Computed values

| Compound | Symmetry | System | expt. | Functional | Remark | Result |
|---|---|---|---|---|---|---|
| InMnBr3 | R3m | - | - | HSEsol | not the ground state | largest atomic spin magnetic moment 4.549 μ_B |
| cubic BaO3Sn | - | started as P4mm | - | MACE-MPA-0 (machine-learned potential) | - | formation energy -2.33 eV/atom |
| HfMoN2 | P-3m1 | - | - | PBEsol | without LO-TO splitting | top zone-centre optical mode 581 cm⁻¹ |
| OPb3Si | Pm-3m, No. 221 | - | - | PBE | - | formation energy -0.03 eV/atom |
| Ge2MoSi2W | P4mm, No. 99 | - | - | r2SCAN | - | calculated band-gap energy 0.00 eV |
| lithium palladium hydride Li2PdH4 | I4/mmm, No. 139 | - | - | LDA | - | average electron effective mass 0.33 m₀ |
| 3R-AlCuO2 | - | - | - | SCAN | - | calculated minimum direct energy gap 2.864 eV |
| tin zinc sulfide SnZn4S5 | I-4m2, No. 119 | - | - | PBE | doubtful | average electron effective mass 0.70 m₀ |
| AlGaNSb | Pmm2, No. 25 | - | - | r2SCAN | - | density of states N(E) averaged over approximately EF ± 0.2 eV 0.275 states/eV per atom; ⟨vF⟩ 7.961 10⁵ m/s |
| AuCu9Ga2 | P3m1 | - | - | SevenNet-l3i5 (machine-learned potential) | - | B0 129 GPa |
| Sn3GeO8 | R-3 | - | - | PET-OMAD-S+D3(BJ) (machine-learned potential) | - | B0 220 GPa |
| hafnium niobium aluminum carbide HfNbAlC | P-3m1, No. 164 | P-3m1 order with 17% unlike pairs | - | PET-MAD-S 1.6 (machine-learned potential) | - | B0 148 GPa |
| scandium gallium aluminum oxide ScGa2AlO6 | Cm, No. 8 | - | - | MACE-MPA-0 (machine-learned potential) | - | shear modulus (VRH average) 72.50 GPa; Hill Young's modulus EH 187.8 GPa; Poisson's ratio νH in the Hill approximation 0.295; longitudinal wave speed cL in a polycrystal 7.370 km s⁻¹; transverse elastic wave velocity in the polycrystal 3.974 km s⁻¹; elastic-constant Debye temperature TD 591.8 K |
| GeSi | P3m1, No. 156 | - | - | PBEsol | - | lowest ω_opt(Γ) (< 0 if imaginary) 68.08 cm⁻¹ |
| Ga8S3Se5 | P3m1, No. 156 | -4.5% biaxial strain in the (0001) plane | - | LDA | - | calculated minimum direct energy gap 1.796 eV |
| AsNbSbTa | Pc, No. 7 | - | - | PBE | - | mean distance between the antimony site and the 6 closest atoms 2.752 angstrom |
| lithium calcium gallium arsenide LiCa4GaAs4 | Cm, No. 8 | - | - | PET-OMat-S (machine-learned potential) | without LO-TO splitting | top zone-centre optical mode 453 cm⁻¹ |
| BrCl2Rb3 | P-6m2, No. 187 | - | - | PBE | - | formation energy -1.89 eV/atom |
| GeIn2O7Si | Cm, No. 8 | +3% biaxial strain in the (001) plane, other dimensions held | - | PBE | - | energy relative to the unstrained structure 18.92 meV/atom; avg. in-plane stress (+ = tension) 7.808 GPa |
| magnesium zirconium titanium oxide Mg2ZrTiO6 | P4/mmm, No. 123 | - | - | HSE06 | - | calculated minimum direct energy gap 2.488 eV |
| rocksalt MgS | - | - | density 2.68 g/cm³ (cubic, theoretical density), a = 5.19 Å (cF8) | PBEsol | - | mass density 2.697 g/cc; mean nearest-neighbour distance 2.589 angstrom; unit-cell parameter a 5.178 angstrom; mean distance between the sulfur site and the 6 closest atoms 2.589 angstrom |
| BrCaCl | P2/m, No. 10 | +2.4% biaxial strain in the (001) plane, other dimensions held | - | PBE+D3(BJ) | - | calculated band-gap energy 4.81 eV |
| rock-salt NaBr | Fm-3m | -1.5% biaxial strain in the (111) plane | unstrained NaBr (Fm-3m): volume 26.64 Å³/atom (diffraction) | PBE | - | V/N 26.8 Å^3/atom |
| sodium magnesium arsenide NaMgAs | P4/nmm, No. 129 | -1.2% biaxial strain in the (001) plane | - | PBE+D3(BJ) | - | calculated minimum direct energy gap 1.181 eV |
| W2Mo2S7Se | Cm | -0.5% uniaxial strain along [001] | - | GFN1-xTB (tight binding) | - | calculated minimum direct energy gap 1.826 eV |
| ZrMoNi6 | Pmm2 | - | - | EAM (force field) | - | V/N 12.2 Å^3/atom |
| Sc2Pt8GaSb | R3m | at 3 GPa | - | PBE | - | density of states N(E) averaged over approximately EF ± 0.4 eV 0.453 states/eV per atom |
| AlB2-type B2Ti | - | -3% biaxial strain in the (11-20) plane, other dimensions held | - | PBEsol | - | density of states N(E) averaged over approximately EF ± 0.2 eV 0.111 states/eV per atom; energy relative to the unstrained structure 35.06 meV/atom; avg. in-plane stress (+ = tension) -23.70 GPa |
| magnesium lanthanum scandium oxide MgLaScO4 | I4mm, No. 107 | - | - | mBJ | - | directional harmonic mean hole mass ⟨1/mh*⟩⁻¹ 3.032 m₀ |
| CS2Ti2 | I4/mmm, No. 139 | - | - | MS2 | doubtful: it includes the strain energy of another functional's geometry | formation energy -0.81 eV/atom |
| C2GeSi3 | Cmc2_1, No. 36 | - | - | PBE | - | density of states N(E) averaged over approximately EF ± 0.4 eV 0.203 states/eV per atom |
| tantalum molybdenum nitride TaMoN2 | P-3m1, No. 164 | +0.8% biaxial strain in the (10-10) plane | - | PBEsol | - | density of states N(E) averaged over approximately EF ± 0.2 eV 0.395 states/eV per atom; ⟨vF⟩ 6.133 10⁵ m/s; energy relative to the unstrained structure 2.760 meV/atom; avg. in-plane stress (+ = tension) 5.889 GPa |